DFT results

| compound | space group | case | theory | remark | result | observed |
|---|---|---|---|---|---|---|
| KTlCl2 | Fm-3m, cubic | - | DFT-LDA | - | mean electronic relative permittivity 3.838; long-wavelength refractive index (mean over directions) 1.959; birefringence (extraordinary less ordinary index) 0.000 | - |
| AgCu7 | P4/mmm | (110) surface, 7.4 Å film | GGA-PBEsol | - | surface energy 1.63 J/m² | - |
| In5P3As2 | C2, monoclinic | point defect Zn_In (site 3 of 3), 1/20 substitution | DFT-LDA | - | calculated gap between filled and empty levels 0.000 eV | - |
| Fe4Co | Fmmm, orthorhombic | - | optB88-vdW | - | density of states within about 0.2 eV of the Fermi level 0.988 states/eV per atom; spin polarisation near the Fermi level 7.80 %; largest spin moment on one atom 2.402 μB | - |
| Mg2CdZn2Se5 | I-4m2, tetragonal | point defect Cd_Zn⁰, cell size N_atoms = 30 | DD-PBE0 | - | calculated widest gap near the Fermi level 2.610 eV; calculated gap between filled and empty levels 2.610 eV | - |
| Fe5Co4Ge | C2/m, monoclinic | - | GGA-PBEsol | - | volume 11.1 Å³ per atom | - |
| CoCuAl2 (110) | Fm-3m, cubic | 4.1 Å thick | HSE | doubtful: it includes the strain energy of another functional's geometry | surface energy 1.56 J/m² | - |
| CaFeTeO6 | P312, trigonal | - | DFT-LDA | - | largest spin moment on one atom 1.686 μB | - |
| YMn2Ga4 | I4/mmm, tetragonal | - | HSE | doubtful: it includes the strain energy of another functional's geometry | energy of formation -0.32 eV per atom | - |
| Pd3Ag2Sn | P2/m, monoclinic | - | rev-vdW-DF2 | - | calculated band gap 0.00 eV | - |
| SrCrMn2F8 | Cmmm | (100) surface, 7.0 Å film | AM05 | not the ground state | electron affinity 3.10 eV | - |
| Li2TlCl3 | - | (010) film, about 8 Å thick (on the ordered crystal's own axes), with Rb for the outermost Tl | optB88-vdW | - | electron affinity 2.00 eV | - |
| Fe3Si4 (010) | C2/m, monoclinic | 3.6 Å thick | r2SCAN+rVV10 | - | net moment 1.11 μB per atom | - |
| MgCd4S5 | Cm | P substituting for S (site 2 of 5), 1 in 15 | WC | doubtful | net spin moment of the cell 1 μB | - |
| antifluorite magnesium germanide | Fm-3m, cubic | point defect Hf_Mg, 1/16 substitution | r²SCAN | doubtful: the moment doesn't fit the electron count, so bands are partly filled on this k-mesh | calculated widest gap near the Fermi level 0.583 eV; calculated gap between filled and empty levels 0.000 eV | undoped Mg2Ge (Fm-3m): band gap 0.53 eV (300 K, indirect) |
| TaW2Mo2 | R-3m, rhombohedral | vanadium substituting for tungsten, 1/14 substitution | r2SCAN+D3(BJ)-ATM | - | substitution energy -0.18 eV | - |
| KNaHg2Br6 (11-20) | R-3, rhombohedral | 14.2 Å thick | HSE | - | calculated smallest direct gap 3.728 eV | - |
| NaYSSe | R3m, rhombohedral | - | MACE-MPA-0 (machine-learned potential) | - | energy of formation -1.79 eV per atom | - |
| Fe2P-type Pd2Ge | - | point defect Al_Pd (4-fold site), with 5.56% aluminum | DFT-LDA | - | density of states within about 0.4 eV of the Fermi level 0.227 states/eV per atom | - |
| ε-InSe | P-6m2 | Y substituting for In (site 1 of 2), 25% Y | r2SCAN0 | doubtful: the cells may differ in a second way, such as a distortion that only some of them made, so their differences needn't come from the stated change | calculated widest gap near the Fermi level 2.016 eV; calculated gap between filled and empty levels 2.016 eV | undoped InSe (P-6m2): band gap 1.31 eV (4 K, near-band-edge photoluminescence peak) |
| Ta2NbW5 | Pmm2, orthorhombic | point defect W_Ta⁰ (12-fold site), cell size N_atoms = 32 | GGA-PBEsol | - | density of states within about 0.4 eV of the Fermi level 0.756 states/eV per atom | - |
| Ir5Ge7 | I4mm, tetragonal | point defect Ir_Ge⁰ (5-fold site), Ge-rich environment, 36 atoms per supercell | HSE | doubtful: it includes the strain energy of another functional's geometry | defect formation energy 4.22 eV | - |
| LaAg5Zn7 | C2, monoclinic | point defect V_Ag⁰ (site 1 of 3), 26-atom host supercell, chemical potentials taken from the elemental phases | r²SCAN | - | defect formation energy 0.23 eV | - |
| BaCuAs (110) | I41md, tetragonal | 6.2 Å thick | HSE | - | electron affinity 2.32 eV | - |